{"compound": "ZrRh₆Zn", "space_group": "P4/mmm", "method": "DFT-r2SCAN", "ΔH_f [eV atom⁻¹]": -0.43}
{"compound": "BaAl", "space_group": "R3̄m", "method": "optB86b-vdW", "ΔH_f [eV atom⁻¹]": -0.22}
{"compound": "Mg₂SnGeP₄", "space_group": "I4̄", "method": "DFT-HSE06", "ΔH_f [eV atom⁻¹]": -0.38}
{"compound": "hafnium silicate", "space_group": "I4₁/amd", "method": "DFT-PBEsol", "ΔH_f [eV atom⁻¹]": -3.25, "experiment": "formation enthalpy = -2050 kJ/mol (powder, 298 K, drop solution calorimetry)"}
{"compound": "scheelite-type dysprosium niobate", "method": "PBE0", "ΔH_f [eV atom⁻¹]": -3.33}
{"compound": "AgPt₂Se₃", "space_group": "P3̄m1", "method": "r²SCAN+rVV10", "ΔH_f [eV atom⁻¹]": -0.36}
{"compound": "KPr3Te4", "space_group": "P63/mmc", "method": "r²SCAN+rVV10", "ΔH_f [eV atom⁻¹]": -1.68}
{"compound": "ZrSi2-type LuGe₂", "method": "DFT-r2SCAN", "ΔH_f [eV atom⁻¹]": -0.59}
{"compound": "Zr3Te", "space_group": "I-4", "method": "DFT-r2SCAN", "ΔH_f [eV atom⁻¹]": -0.58}
{"compound": "Sr₂W₂N₅", "space_group": "Ima2", "method": "DFT-HSE06", "ΔH_f [eV atom⁻¹]": -0.70}
{"compound": "Y₂CuGe₄", "space_group": "Amm2", "method": "r²SCAN+rVV10", "ΔH_f [eV atom⁻¹]": -0.65}
{"compound": "Sr₄TiN₄", "space_group": "P1̄", "method": "DFT-HSE06", "ΔH_f [eV atom⁻¹]": -0.96}
{"compound": "Ca₃In₂O₆", "space_group": "Pmc2₁", "method": "DFT-r2SCAN", "ΔH_f [eV atom⁻¹]": -2.58}
{"compound": "Nb₄InC₂", "space_group": "Cmcm", "method": "DFT-r2SCAN", "ΔH_f [eV atom⁻¹]": -0.40}
{"compound": "TbTiO₃F", "space_group": "P2₁/c", "method": "DFT-r2SCAN", "ΔH_f [eV atom⁻¹]": -3.79}
{"compound": "SrZnPF", "space_group": "P4/nmm", "method": "DFT-HSE06", "ΔH_f [eV atom⁻¹]": -2.03}